DFT results

Q: What does PBEsol give for SrCu2As2 in P-3m1 (+2.4% biaxial strain in the (0001) plane)?
A: The cell volume per atom is 20.3 Å3/atom.

Q: What does PET-MAD-S 1.6 (machine-learned potential) give for monoclinic CGe5Si4Sn2 in Cm (external pressure of 4 GPa)?
A: The cell volume per atom is 20.4 Å3/atom.

Task: estimate the PBEsol result for trigonal N2VZr in P-3m1 (-4.5% isotropic strain within the (0001) plane).
Answer: cell volume per atom 9.7 Å3/atom

Q: What does r²SCAN give for trigonal ordered Hg2SnS2.5Te0.5 in P3m1 (external pressure of 1 GPa)?
A: The cell volume per atom is 22.8 Å3/atom.

Task: estimate the PBE result for TaTi2C3 in Immm.
Answer: cell volume per atom 10.6 Å3/atom

Task: estimate the PBEsol result for orthorhombic Fe2Ni9Pt in Cmmm (-1.6% uniaxial strain parallel to [100]).
Answer: cell volume per atom 10.9 Å3/atom

Task: estimate the PET-OMat-S (machine-learned potential) result for monoclinic Ge2O8SiW in C2.
Answer: cell volume per atom 17.3 Å3/atom

Q: What does r²SCAN give for monoclinic ordered HfGe0.5Si1.5 in C2?
A: The cell volume per atom is 16.4 Å3/atom.

Q: What does PBEsol give for trigonal ordered In0.5Al0.5As in P-3m1?
A: The cell volume per atom is 20.5 Å3/atom.

Task: estimate the PBE result for tetragonal WSi2 in I4/mmm (-1.2% uniaxial strain along [001]).
Answer: cell volume per atom 13.5 Å3/atom
In experiments on unstrained WSi2 (I4/mmm), the volume is 13.48 Å³/atom (diffraction).

Q: What does PBE give for cubic SrF2 in Fm-3m (at 8 GPa)?
A: The cell volume per atom is 15.2 Å3/atom.
Measurements on SrF2 (Fm-3m) at ambient pressure find a volume of 15.54 Å³/atom (diffraction).

Q: What does r²SCAN give for δ-NW in P-6m2 (-1% uniaxial strain parallel to [1-100])?
A: The cell volume per atom is 10.2 Å3/atom.
In the lab, unstrained NW (P-6m2) shows a volume of 10.23 Å³/atom (diffraction).

Q: What does PBE give for Na2CdSnO4 in P-6m2?
A: The cell volume per atom is 15.0 Å3/atom.

Task: estimate the PET-OMAD-S (machine-learned potential) result for CuSe in Cmcm (-0.8% biaxial strain in the (001) plane).
Answer: cell volume per atom 18.8 Å3/atom
In experiments on unstrained CuSe (P63/mmc), the volume is 19.31 Å³/atom (diffraction).

Q: What does PBEsol give for GeSiCSn in P3m1 (at 4 GPa)?
A: The cell volume per atom is 17.5 Å3/atom.

Task: estimate the rev-vdW-DF2 result for monoclinic ordered PdTe0.5Se1.5 in Pc (-1.5% isotropic strain within the (001) plane).
Answer: cell volume per atom 21.2 Å3/atom

Task: estimate the PBEsol result for orthorhombic HfO4Sn in Cmmm (-1% uniaxial strain parallel to [010]).
Answer: cell volume per atom 12.2 Å3/atom

Q: What does PET-OMat-S (machine-learned potential) give for tetragonal FeGa2Ge2Mo in P-4m2 (+1.6% uniaxial strain parallel to [100])?
A: The cell volume per atom is 16.1 Å3/atom.

Task: estimate the PBE result for orthorhombic HfO8SiZr2 in Cmm2.
Answer: cell volume per atom 11.6 Å3/atom

Task: estimate the PBEsol result for NiPd in R-3m.
Answer: cell volume per atom 12.7 Å3/atom

Task: estimate the MS2 result for TiGe in F-43m.
Answer: cell volume per atom 24.3 Å3/atom

Task: estimate the rev-vdW-DF2 result for W2MoSi6 in C222.
Answer: cell volume per atom 13.5 Å3/atom

Task: estimate the PET-OMAD-S (machine-learned potential) result for orthorhombic In3Ni2Pd in Cmmm (external pressure of 12 GPa).
Answer: cell volume per atom 16.4 Å3/atom

Q: What does SevenNet-l3i5 (machine-learned potential) give for rutile-type O2Zr?
A: The cell volume per atom is 13.3 Å3/atom.
Experimentally, O2Zr (P21/c) has a volume of 11.72 Å³/atom (diffraction).

Task: estimate the LDA result for rock-salt KCl in Fm-3m.
Answer: cell volume per atom 27.8 Å3/atom
Experiment gives it a volume of 30.94 Å³/atom (diffraction).

Task: estimate the PET-OMAD-S (machine-learned potential) result for monoclinic ordered CdS0.5Se0.5 in Cm (Cm site ordering, fraction of unlike pairs = 44%).
Answer: cell volume per atom 26.4 Å3/atom

Task: estimate the PET-MAD-S 1.6 (machine-learned potential) result for tetragonal C2Hf2NTi in I4mm.
Answer: cell volume per atom 11.5 Å3/atom

Q: What does PBEsol give for Cu2HgGeTe4 in I-42m (at 4 GPa)?
A: The cell volume per atom is 26.4 Å3/atom.

Q: What does SevenNet-l3i5 (machine-learned potential) give for rhombohedral ordered Ga0.5Al0.5N in R3m (external pressure of 0.5 GPa)?
A: The cell volume per atom is 11.1 Å3/atom.

Q: What does r²SCAN give for rhombohedral N5Nb2Ti3 in R-3m (external pressure of 3 GPa)?
A: The cell volume per atom is 9.9 Å3/atom.

Q: What does rigid-ion Morse (force field) give for tetragonal GeMgO3 in I4/mcm?
A: The cell volume per atom is 9.8 Å3/atom.
In the lab, GeMgO3 (C2/c) shows a volume of 10.88 Å³/atom (293 K, diffraction).

Task: estimate the rigid-ion Morse (force field) result for orthorhombic ordered Zr0.5Ti0.5O2 in Pmma (+0.75% uniaxial strain parallel to [010]).
Answer: cell volume per atom 13.0 Å3/atom